Computed values

| Compound | Symmetry | Case | Functional | Remark | Result | experiment |
|---|---|---|---|---|---|---|
| W2Co | Fmmm | - | GGA-PBEsol | - | mean Fermi velocity 4.800 10⁵ m/s | - |
| fcc elemental magnesium | - | - | PBEsol+D3(BJ) | doubtful | mean Fermi velocity 10.85 10⁵ m/s | - |
| orthorhombic La3Sc | Imm2 | +2.4% axial strain along [010] at fixed cross-section | BLYP | - | mean Fermi velocity 1.825 10⁵ m/s; energy relative to the unstrained cell 3.241 meV/atom; uniaxial stress, positive in tension 1.284 GPa | - |
| face-centered cubic elemental antimony | - | - | SCAN | doubtful | mean Fermi velocity 14.43 10⁵ m/s | - |
| cubic IrCo3 | Pm-3m | - | PW91 | doubtful | mean Fermi velocity 2.857 10⁵ m/s | - |
| hexagonal tungsten mononitride | P-6m2 | biaxially strained by +3% in the (0001) plane, cell otherwise fixed | GGA-PBEsol | - | mean Fermi velocity 6.822 10⁵ m/s; energy relative to the unstrained cell 46.04 meV/atom; mean in-plane stress, positive in tension 22.92 GPa | - |
| hexagonal ThZn2 | P6/mmm | - | WC | doubtful | mean Fermi velocity 3.296 10⁵ m/s | - |
| L12 Ni3Pt | Pm-3m | - | GGA-PBE | doubtful | mean Fermi velocity 2.369 10⁵ m/s | - |
| AuCu3-type LaPd3 | - | biaxially strained by -3% in the (001) plane, cell otherwise fixed | GGA-PBEsol | - | mean Fermi velocity 7.566 10⁵ m/s; energy relative to the unstrained cell 32.60 meV/atom; mean in-plane stress, positive in tension -10.50 GPa | - |
| CdRuP2 | R3m | - | GGA-PBEsol | - | mean Fermi velocity 3.686 10⁵ m/s | - |
| metallic silver (Ag) | - | - | PBE+D3 | - | mean Fermi velocity 14.17 10⁵ m/s | - |
| hcp cobalt metal | - | - | WC | doubtful | mean Fermi velocity 3.468 10⁵ m/s | - |
| full-Heusler Co2FeAl | - | - | revTPSS | - | mean Fermi velocity 6.889 10⁵ m/s; largest spin moment on one atom 2.760 μB | CoFe0.5Al0.5 (Pm-3m): ordered moment = 2.68 μB (film, 10 nm, for Fe, 300 K, XMCD sum rules) |
| RuCrN2 | P3m1 | - | LDA | doubtful | mean Fermi velocity 2.226 10⁵ m/s | - |
| monoclinic tellurium (Te) | C2/m | - | PW91 | - | mean Fermi velocity 5.341 10⁵ m/s | - |
| awaruite (FeNi3) | - | ε_[001] = +0.5%, uniaxial | r²SCAN | doubtful | mean Fermi velocity 3.867 10⁵ m/s | - |
| rhombohedral MgCdTe2 | R-3m | - | GGA-PBEsol | - | mean Fermi velocity 4.143 10⁵ m/s | - |
| L12 NiPt3 | - | - | LDA | doubtful | mean Fermi velocity 2.938 10⁵ m/s | - |
| monoclinic Ti2SiGe | P2/m | ε_[100] = -3.6%, uniaxial | GGA-PBEsol | doubtful | mean Fermi velocity 3.739 10⁵ m/s | - |
| tetragonal WNi | P4/mmm | -2.4% (001) biaxial strain | GGA-PBE | - | mean Fermi velocity 3.952 10⁵ m/s; energy relative to the unstrained cell 18.33 meV/atom; mean in-plane stress, positive in tension -8.745 GPa | - |
| tetragonal tin antimonide (SnSb) | P4/mmm | ε_[110] = +0.75%, uniaxial | PBE+D3(BJ) | doubtful | mean Fermi velocity 11.71 10⁵ m/s | - |
| orthorhombic TiVSi2 | Pmmm | - | RPBE | doubtful | mean Fermi velocity 3.659 10⁵ m/s | - |
| WC-type vanadium(III) nitride | - | - | GGA-PBE | - | mean Fermi velocity 2.419 10⁵ m/s; shear modulus (Hill average) 258.6 GPa; Young's modulus (Hill average) 616.0 GPa; elastic constant C11 620.0 GPa; elastic constant C12 187.3 GPa; elastic constant C13 126.9 GPa | VN (NaCl type, Fm-3m): shear modulus = 142 GPa; VN (cubic, Fm-3m): Young's modulus = 380 GPa (298 K) |
| HfZrN2 | P-6m2 | +0.8% biaxial strain in the (0001) plane | GGA-PBEsol | doubtful | mean Fermi velocity 4.753 10⁵ m/s | - |